{"formula": "CsCl-type cesium bromide", "sg": "Pm-3m", "xc": "GW (G₀W₀@PBE)", "calculated energy band gap [eV]": 6.73, "observed": "band gap 7.18 eV"}
{"formula": "NiGaS2Br2", "sg": "Pmm2", "case": "ultrathin sheet, 2-layer", "xc": "DFT (LDA)", "calculated energy band gap [eV]": 0.00}
{"formula": "Sn2SiGeO8", "sg": "Immm", "xc": "HSE06@PBE", "calculated energy band gap [eV]": 2.90}
{"formula": "InGaPAs", "sg": "R3m", "xc": "DFT-HSE06", "calculated energy band gap [eV]": 0.48}
{"formula": "FeCo3Si4", "sg": "R3", "xc": "DFT (LDA)", "calculated energy band gap [eV]": 0.00}
{"formula": "GaAl4As5", "sg": "Imm2", "case": "(100) face, 6.0 Å thick film", "xc": "HSE06@PBE", "calculated energy band gap [eV]": 0.82}
{"formula": "tantalum tetratelluride (TaTe4)", "case": "(110) thin film, ca. 9 Å thick, outermost tellurium exchanged for selenium", "xc": "optB88-vdW", "calculated energy band gap [eV]": 0.00}
{"formula": "Ti2GaAl", "sg": "P4/mmm", "xc": "DFT-PBEsol", "calculated energy band gap [eV]": 0.00}
{"formula": "anatase hafnium oxide", "case": "(110) face, 5.6 Å thick film", "xc": "HSE06@PBE", "calculated energy band gap [eV]": 5.51, "observed": "bulk HfO2 (P21/c): band gap 5.9 eV"}
{"formula": "Ge2SbAlS5", "sg": "P3m1", "xc": "rev-vdW-DF2", "calculated energy band gap [eV]": 0.40}
{"formula": "GeSi2N4", "sg": "P21/m", "xc": "DFT-r2SCAN", "calculated energy band gap [eV]": 4.32}
{"formula": "PbCd5SeS4Te", "sg": "Cm", "xc": "HSE06@PBE", "calculated energy band gap [eV]": 1.97}
{"formula": "strontium cerate (SrCeO3)", "sg": "P3m1", "case": "(11-20) face, 5.8 Å thick film", "xc": "DFT-HSE06", "calculated energy band gap [eV]": 3.61}
{"formula": "zincblende aluminum phosphide", "sg": "F-43m", "case": "(110) face, 9.7 Å thick film", "xc": "DFT-HSE06", "calculated energy band gap [eV]": 1.67, "observed": "bulk AlP (cubic, F-43m): band gap 2.4 eV (298 K)"}
{"formula": "Ba3SnO5", "sg": "I4/mcm", "xc": "PBE0", "calculated energy band gap [eV]": 3.57}
{"formula": "NbV3O10", "sg": "Pm", "xc": "HSEsol", "calculated energy band gap [eV]": 2.40}
{"formula": "Al2SeS", "sg": "R3m", "case": "ultrathin sheet, 1 ML", "xc": "PBEsol+D3", "calculated energy band gap [eV]": 1.99}
{"formula": "Bi2Sb2Se3Te2S", "sg": "Cm", "xc": "PBE+D3(BJ)", "remark": "doubtful: the gap is so narrow that the bands may be crossed or inverted", "calculated energy band gap [eV]": 0.07}
{"formula": "germanium diselenide (GeSe2)", "sg": "Pa-3", "xc": "DFT (LDA)", "calculated energy band gap [eV]": 0.00, "observed": "GeSe2 (amorphous): optical gap 2.2 eV (optical absorption)"}
{"formula": "NbS2Cl2", "sg": "C2/m", "case": "sheet, 2 layers", "xc": "PBE0@PBE", "calculated energy band gap [eV]": 3.13, "observed": "bulk NbS2Cl2 (C2/m): band gap 1.89 eV (single crystal, 298 K, indirect, optical absorption)"}
{"formula": "GeSi3", "sg": "R3m", "case": "(11-20) face, 5.9 Å layer with hydrogen surface passivation", "xc": "BLYP", "calculated energy band gap [eV]": 1.68}
{"formula": "Mg2SnSiN4", "sg": "I-4", "case": "(100) face, 9.4 Å thick film", "xc": "PBE+D3", "calculated energy band gap [eV]": 0.16}
{"formula": "ilmenite-type magnesium titanate", "xc": "GW (G₀W₀@PBEsol)", "calculated energy band gap [eV]": 5.76, "observed": "band gap 3.7 eV (298 K)"}
{"formula": "TiAl", "sg": "P-6m2", "case": "(11-20) surface, 8.5 Å film", "xc": "DFT-PBE", "calculated energy band gap [eV]": 0.00, "observed": "bulk TiAl (phase not stated): band gap 0 eV (metallic, no gap)"}
{"formula": "hexagonal diamond Si", "sg": "P63/mmc", "xc": "BLYP", "calculated energy band gap [eV]": 0.66, "observed": "band gap 1.2 eV (4-layer polytype, optical transmission)"}
{"formula": "NaAgClBr", "sg": "R3m", "xc": "HSE06@PBE", "calculated energy band gap [eV]": 3.62}
{"formula": "galena (PbS)", "sg": "Fm-3m", "case": "(110) surface, 12.5 Å film", "xc": "r²SCAN+rVV10", "calculated energy band gap [eV]": 1.31, "observed": "bulk PbS (Fm-3m): band gap 0.4 eV (298 K)"}
{"formula": "cadmium metatantalate (CdTa2O6)", "sg": "C2/m", "xc": "PBE0", "calculated energy band gap [eV]": 6.08}
{"formula": "wurtzite zinc telluride", "sg": "P63mc", "case": "(10-10) face, 11.3 Å thick film", "xc": "HSE06@PBE", "calculated energy band gap [eV]": 2.40, "observed": "ZnTe (P63mc): band gap 2.3 eV (nanostructure, micro-photoluminescence of single nanowires at room temperature)"}
{"formula": "SnSi", "sg": "Cmc21", "xc": "DFT (LDA)", "calculated energy band gap [eV]": 0.31}
{"formula": "2H ε-gallium selenide", "xc": "DFT (LDA)", "calculated energy band gap [eV]": 0.58, "observed": "band gap 2.1 eV (layered bulk, photoluminescence)"}
{"formula": "nickel (Ni)", "sg": "Fm-3m", "case": "(001) face, 15.8 Å thick film", "xc": "DFT-PBE", "calculated energy band gap [eV]": 0.00, "observed": "bulk Ni (Fm-3m): band gap 0 eV (a metal, no gap)"}